PET-OMat-S (machine-learned potential) run on TiCo (Pm-3m), -4.5% biaxial strain in the (001) plane finished: volume = 12.9 Å³/atom
AM05 run on rhombohedral RuIr3O8 (R-3), (0001) biaxial strain, ε = -2.4% finished: energy relative to the unstrained cell = 23.25 meV/atom, mean in-plane stress, positive in tension = -16.55 GPa
PET-MAD-S 1.6 (machine-learned potential) run on 9R Li finished: elastic constant C44 = 5.20 GPa, Poisson's ratio (Hill average) = 0.295, longitudinal speed of sound in a polycrystal = 6.336 km/s, transverse speed of sound in a polycrystal = 3.418 km/s, elastic Debye temperature = 411.2 K; vs experiment: Li (Im-3m): longitudinal speed of sound 6000 m/s; Li (bcc, Im-3m): Poisson's ratio 0.36 (polycrystal, derived from measured elastic moduli); Li (phase not stated): transverse speed of sound 2820 m/s (83 K), Debye temperature 344 K (limit as T approaches 0 K)
DFT (PBE) run on A15 V3Si (Pm-3n) finished: density = 5.743 g/cm³, mean distance to the nearest neighbour = 2.426 Å, lattice constant a = 4.712 Å, mean distance from the Si site to its 12 nearest neighbours = 2.634 Å; vs experiment: density 5.67 g/cm³ (A15, fast-neutron irradiated, hydrostatic weighing), a = 4.738 Å (A15, polycrystal, Si-poor V3Si, sample contains parasitic second phase, powder x-ray diffraction)
DFT (PBE) run on orthorhombic Y2GaIn2As (Amm2), at p = 0.5 GPa finished: calculated band gap = 0.00 eV
PBE+SOC run on tetragonal CaTiO3 (P4mm), lattice fixed to that of PbTiO3 finished: mean electron mass = 0.68 m_e
DFT (PBE) run on tetragonal Cd2Al (I4/mmm) finished: density = 6.666 g/cm³, mean distance to the nearest neighbour = 3.046 Å, lattice constant a = 3.096 Å, lattice constant c = 13.09 Å, mean distance from the Cd site to its 13 nearest neighbours = 3.195 Å
HSE06+D3(BJ) run on monoclinic In4Ga2P3As3 (Cm) finished: calculated smallest direct gap = 1.026 eV
DFT (PBEsol) run on trigonal MoRu2Ni2Al4 (P3m1) finished: density of states within about 0.2 eV of the Fermi level = 0.720 states/eV per atom
DFT (PBE) run on rhombohedral PbSnAsBi (R3m) finished: volume = 36.4 Å³/atom
SevenNet-0 (machine-learned potential) run on hexagonal MoP finished: lowest optical phonon at the zone centre (negative if imaginary) = 262.1 cm⁻¹
DFT (PBEsol) run on monoclinic Ga3AlN4 (Cm), uniaxial strain ε = +1.2% along [001] finished: energy relative to the unstrained cell = 1.426 meV/atom, uniaxial stress, positive in tension = 3.534 GPa
DFT (PBEsol) run on orthorhombic Ag6ZnSn (Pmm2), at p = 2.5 GPa finished: density of states within about 0.2 eV of the Fermi level = 0.320 states/eV per atom
HSE06@PBE run on orthorhombic Al6PAs3Sb2 (Pmm2) finished: calculated smallest direct gap = 1.469 eV
PBE+D3(BJ) run on pyrite-type ZnSe2 (Pa-3) finished: Poisson's ratio (Hill average) = 0.298, longitudinal speed of sound in a polycrystal = 4.252 km/s, transverse speed of sound in a polycrystal = 2.282 km/s, elastic Debye temperature = 277.6 K
DFT (PBEsol) run on orthorhombic Li2Si2O5 (Ccc2), (001) biaxial strain, ε = +2% finished: mean electron mass = 0.55 m_e
DFT (PBE) run on cubic BaZrO3 (Pm-3m), at 1.5 GPa finished: lowest optical phonon at the zone centre (negative if imaginary) = 89.46 cm⁻¹, mean electronic relative permittivity = 4.867, long-wavelength refractive index (mean over directions) = 2.206, birefringence (extraordinary less ordinary index) = 0.000; vs experiment: BaZrO3 (Pm-3m) at ambient pressure: electronic permittivity 4
PBE+D3(BJ) run on monoclinic W4S3Se5 (Cm), +1.5% equibiaxial strain in (100), other strain components zero (remark: doubtful) finished: mean electron mass = 0.52 m_e
PET-MAD-S 1.6 (machine-learned potential) run on rhombohedral HfTaV4 (R-3m), (11-20) biaxial strain, ε = -4.5% finished: volume = 15.0 Å³/atom
DFT (PBE) run on monoclinic Al4N3P (Pm) finished: bulk modulus = 147 GPa
DFT-LDA run on Ba6ZrSnO2 (P4/mmm), +2% uniaxial strain along [001] finished: calculated band gap = 0.00 eV
DFT (PBEsol) run on tetragonal PbSn4Se5 (I4/mmm) finished: volume = 26.8 Å³/atom
WC run on PbSnSb2 (P-6m2) finished: density of states within about 0.2 eV of the Fermi level = 0.236 states/eV per atom, mean Fermi velocity = 6.942 10⁵ m/s
DFT-LDA run on simple cubic Sn finished: mean Fermi velocity = 13.57 10⁵ m/s
r2SCAN+D3(BJ)-ATM run on rhombohedral TiSiC2 (R3m) finished: mean electron mass = 0.71 m_e
SevenNet-l3i5 (machine-learned potential) run on Ti3Bi (P63/mmc) finished: volume = 18.8 Å³/atom
PBE+D3(BJ) run on trigonal W2ZrS6 (P3m1), (0001) biaxial strain, ε = -0.5% (remark: doubtful) finished: density of states within about 0.2 eV of the Fermi level = 0.137 states/eV per atom
rev-vdW-DF2 run on monoclinic Sn2OH2 (C2/m), (010) biaxial strain, ε = -1.5% finished: lattice constant a = 8.914 Å, lattice constant b = 7.718 Å, lattice constant c = 4.805 Å, density = 5.151 g/cm³, mean distance to the nearest neighbour = 2.001 Å, shortest distance from Sn to its first shell of neighbours = 1.924 Å
rSCAN run on tetragonal TiNbCN (P4/mmm) finished: density of states within about 0.2 eV of the Fermi level = 0.367 states/eV per atom, mean Fermi velocity = 7.490 10⁵ m/s
DFT (PBE) run on SmFe4Al8 (I4/mmm) finished: lattice constant a = 8.747 Å, lattice constant c = 5.031 Å
r2SCAN+rVV10 run on trigonal PtTe2 (P-3m1) finished: density of states within about 0.2 eV of the Fermi level = 0.383 states/eV per atom, mean Fermi velocity = 5.566 10⁵ m/s
PBE+D4 run on perovskite KMgF3, uniaxial strain ε = -1.5% along [110] finished: volume = 13.3 Å³/atom; vs experiment: unstrained KMgF3 (Pm-3m): volume 12.67 Å³/atom (diffraction)